Crystal & Symmetry & Case & experiment & Method & Result \\
\hline
Pd₂HfSr & P4/mmm & - & - & DFT-HSE06 & bulk modulus B 77 GPa \\
AuAlSeS & Pma2 & - & - & HSE06+D3 & theoretical density 5.716 g/cc; mean nearest-neighbor separation 2.323 Å; lattice parameter a 6.110 Å; cell parameter along the b axis 6.538 Å; cell parameter along the c axis 4.872 Å; average nearest-neighbor distance around S (CN = 3) 2.294 Å \\
C38-type AlMnGe & - & (110) biaxial strain, ε = +1% & unstrained AlMnGe (P4/nmm): volume 15.15 Å³/atom (diffraction) & DFT-PBEsol & volume per atom 14.6 A^3/atom \\
Rh₂TiHfBa₂Sb₄ & C222 & - & - & PET-OMAD-S (machine-learned potential) & formation enthalpy -0.70 eV per atom \\